Simulation summary

r²SCAN+rVV10 run on hexagonal Nd₂NiSb₂ (neodymium nickel antimonide) (space group P6₃mc, #186) finished: mean atomic volume = 26.2 Å3/atom
DFT (r2SCAN) run on tetragonal ordered AlSb₀.₅P₀.₅ (space group I4̄2d, #122) finished: mean atomic volume = 24.6 Å3/atom
DFT (r2SCAN) run on tetragonal GdScSi (gadolinium scandium silicide) (space group I4/mmm, #139) finished: mean atomic volume = 23.2 Å3/atom
r²SCAN+DMFT at 600 K with a fixed double counting, paramagnetic run on β-CoGa, double counting: fixed, bands: r2scan, kelvin: 600 finished: DMFT spectral gap in the paramagnetic state = 0.0 eV, long-time local moment from DMFT = 0.21 μB, DMFT instantaneous local magnetic moment = 1.379 μB
hybrid DFT (HSE06) run on La3PN5 (space group P3m1) finished: theoretical energy band gap = 1.90 eV
DFT (r2SCAN) run on Ni2ZnSi2 (space group P-3m1), (11-20) surface, no spin finished: surface energy = 1.32 J m-2
DFT (r2SCAN) run on MnGaAl2 (space group I4/mmm) finished: magnetic moment per atom = 0.00 μB per atom
r²SCAN+U run on orthorhombic Ba₂CeMnO₅ (barium cerium manganese oxide) (space group Imma, #74) finished: formation energy from the elements = -3.02 eV/atom
DFT (r2SCAN) run on θ-dinickel silicide finished: formation energy from the elements = -0.48 eV/atom; vs measured: Ni2Si (Pnma): formation enthalpy -33.6 kcal/mol (298 K)
DFT (r2SCAN) run on chalcopyrite copper gallium telluride (space group I4̄2d, #122) finished: electronic contribution to the dielectric constant from r2SCAN = 11.69; vs measured: electronic permittivity 8 (298 K, from refractive index squared)
r²SCAN+U+rVV10 run on Ho2V2O7 (space group Fd-3m) (remark: 4f moments left out) finished: highest magnetic moment on any atom = 0.84 μB, saturation magnetic polarisation J_s = 0.19 T, energy by which FM order is favored over the best competing order = 6 meV per magnetic atom
DFT (r2SCAN) run on cubic LiTl₂InF₆ (lithium thallium indium fluoride) (space group Fm3̄m, #225) finished: modulus of rigidity = 19 GPa, tensile modulus = 50 GPa
hybrid DFT (HSE06) run on La3SiO2N3 (space group Fmm2) finished: theoretical direct gap E_g^dir = 2.53 eV, mass per unit volume = 6.75 g cm⁻³, E_hull (compound itself excluded from the hull) = 40 meV atom⁻¹
r²SCAN+U run on orthorhombic BaCuV₂O₇ (barium copper vanadium oxide) (space group Pnma, #62) finished: mass per unit volume = 4.43 g cm⁻³, E_hull (compound itself excluded from the hull) = -3 meV atom⁻¹
r²SCAN+rVV10 run on rhombohedral KSrBr₃ (potassium strontium bromide) (space group R3̄, #148), (011̄2)-oriented surface finished: surface energy = 0.24 J m-2
DFT (r2SCAN) run on hexagonal Ti₃GeN₂ (space group P6₃/mmc, #194) finished: mass per unit volume = 5.83 g cm⁻³, E_hull (compound itself excluded from the hull) = 22 meV atom⁻¹, cohesive energy E_c = 6.09 eV/atom, DOS at E_F = 0.42 per eV per atom
r²SCAN+rVV10 run on As2Te2S (space group R-3m) finished: incompressibility = 37 GPa
DFT (r2SCAN) run on orthorhombic Sc₆GeS₄ (space group Cmcm, #63) finished: incompressibility = 97 GPa
DFT (r2SCAN) run on hexagonal Gd₃Ni₇B₂ (gadolinium nickel boride) (space group P6₃/mmc, #194), (101̄2)-oriented surface finished: E_vac − E_F = 3.49 eV
DFT (r2SCAN) run on cubic tantalum monoxide (space group Pm3̄m, #221) finished: mean atomic volume = 12.4 Å3/atom; vs measured: TaO (Fm-3m): volume 10.50 Å³/atom (diffraction)
DFT (r2SCAN) run on LaZnSbO (space group P4/nmm) finished: formation energy from the elements = -1.95 eV/atom
r²SCAN+rVV10 run on tetragonal ordered Mg₀.₅Zn₀.₅Se (space group P4̄m2, #115) finished: incompressibility = 58 GPa
hybrid DFT (HSE06) run on monoclinic boron diselenide (space group P2₁/c, #14) finished: theoretical direct gap E_g^dir = 2.67 eV
G0W0 with the Wannier-Mott model (from r²SCAN) run on tetragonal magnesium gallium selenide (space group I4̄, #82) (remark: with the binding by the Wannier-Mott model) finished: theoretical optical band gap (G0W0-BSE) = 3.36 eV, energy of the lowest-lying direct excitonic state at the G₀W₀+BSE level = 3.36 eV; vs measured: band gap 2.96 eV (defect chalcopyrite-like, tetragonal, powder, 300 K, UV-Vis-NIR diffuse reflectance)